Computed values

r²SCAN run on CaZnSi₂O₆ clinopyroxene finished: K0 = 118 GPa; vs observed: bulk modulus = 109.6 GPa (single crystal, high-pressure single-crystal X-ray diffraction)
r²SCAN run on CaIn₅O₈ (F4̄3m) finished: K0 = 139 GPa
r²SCAN run on Mn₁₁Sn₈ (Pnma) finished: G-modulus = 25 GPa, Young's modulus = 62 GPa
r²SCAN run on Hf₂Zn₃Al (Pmm2) finished: enthalpy of formation = -0.36 eV per atom